Calculated properties

crystal & space group & case & functional & remark & result & measured \\
\hline
B2 MgAg & Pm$\bar{3}$m & at 2 GPa & PBEsol+D3(BJ) & - & density of states N(E) averaged over approximately E$_{F}$ ± 0.2 eV 0.260 states/eV per atom; mean Fermi velocity ⟨v$_{F}$⟩ 13.45 10⁵ m/s & - \\
niningerite (magnesium sulfide) & - & - & GW (G0W0 from PBE) & - & calculated minimum direct energy gap 5.245 eV & - \\
NaTlO & P6$_{3}$mc & (0001) in-plane biaxial strain of +1% & PET-OMat-S (machine-learned potential) & - & ΔE vs. the undeformed cell 1.013 meV atom⁻¹; average in-plane stress (tensile positive) 0.747 GPa & - \\
rock-salt GaAs & Fm-3m & - & LDA & doubtful: it includes the strain energy of another functional's geometry & ΔE relative to the ZB phase 268.5 meV atom⁻¹ & - \\
BaSrZrNbO$_{6}$ & P4mm & (100) in-plane biaxial strain of +2.4% & LDA & - & density of states N(E) averaged over approximately E$_{F}$ ± 0.2 eV 0.238 states/eV per atom & - \\
Ta2CN & P-6m2 & +2.4% uniaxial strain along [0001] & SCAN & - & calculated energy gap 0.0 eV & - \\
K3Mo2OBr10 & I4/mmm & - & PBEsol & - & formation energy per atom -1.3 eV/atom & - \\
hexagonal-diamond Ge & P63/mmc & +3.6% shear strain between [11-20] and [0001] & GFN1-xTB (tight binding) & without LO-TO splitting & highest phonon wavenumber at q = 0 (without LO–TO splitting) 233 cm-1 & unstrained Ge (4-layer polytype, P63/mmc): highest zone-centre phonon = 299 cm⁻¹ (powder, Raman) \\
cubic ZrO2 & Fm-3m & - & RPBE & - & calculated minimum direct energy gap 3.781 eV & ZrO2 (monoclinic, P21/c): smallest direct gap = 5.3 eV (electron energy loss spectroscopy) \\
Hf$_{3}$SnO$_{8}$ & P$\bar{4}$3m & - & PBE & - & bulk modulus B$_{0}$ 221 GPa & - \\
YTiO$_{3}$ & P6$_{3}$/mmc & - & PBE & - & volume 13 A^3/atom & YTiO3 (Pnma): volume = 11.55 Å³/atom (293 K, diffraction) \\
Ga$_{5}$AlP$_{6}$ & P3m1 & lattice fixed to that of Ga$_{5}$AlAs$_{6}$ & PBE & - & calculated minimum direct energy gap 0.713 eV & - \\